| crystal | space group | functional | volume [Å³ per atom] | experiment |
|---|---|---|---|---|
| Al2PtNiSi2 | P-4m2 | r2SCAN meta-GGA | 15 | - |
| TiNdSbO6 | P312 | r²SCANh | 13 | - |
| PmPd6H | R-3 | r2SCAN meta-GGA | 15 | - |
| PdMgF6 | Pn-3 | DFT-LDA | 12 | PdMgF6 (R-3): volume 12.06 Å³/atom (diffraction) |
| VCuCs2Te3S | P-1 | r2SCAN meta-GGA | 36 | - |
| Ru4ThAs10P2 | Pmmm | r2SCAN meta-GGA | 18 | - |
| DyCa4O5 | I4/m | r2SCAN meta-GGA | 14 | - |
| Ga2HgSiAs4 | I-42m | HSE06 hybrid DFT | 23 | - |
| Ca3As2O6 | P21/c | r2SCAN meta-GGA | 16 | - |
| Si13C14P | R3 | r2SCAN meta-GGA | 10 | - |
| FeRuP8 | C2 | r2SCAN meta-GGA | 15 | - |
| Ni2CoSi6 | P-3m1 | r2SCAN meta-GGA | 13 | - |
| BeTi3C3 | P63/mmc | DFT (PBEsol) | 10 | - |
| VTcN4H4 | Pmma | r²SCAN+rVV10 | 8 | - |
| ULi3F6 | P21/m | r²SCAN+U | 11 | - |
| rock-salt vanadium monohydride | - | r2SCAN meta-GGA | 8 | - |